Benchmark for TmAu3 (Pmmn)

Volume. Calculations give 18.64 Å³/atom with revTPSS, 22.18 Å³/atom with vdW-DF2, 19.6 Å³/atom with optB88-vdW, 19.16 Å³/atom with DFT (r2SCAN), 18.55 Å³/atom with AM05, 19.27 Å³/atom with hybrid DFT (HSE06), 18.58 Å³/atom with DFT-PBEsol, 20.3 Å³/atom with RPBE, 18.8 Å³/atom with r2SCAN+rVV10, 18.02 Å³/atom with DFT (LDA), 19.26 Å³/atom with PBE0, 19.1 Å³/atom with r2SCANh, 19.65 Å³/atom with DFT-PBE and 18.94 Å³/atom with r2SCAN+D4. Experiment gives 18.83 Å³/atom (diffraction).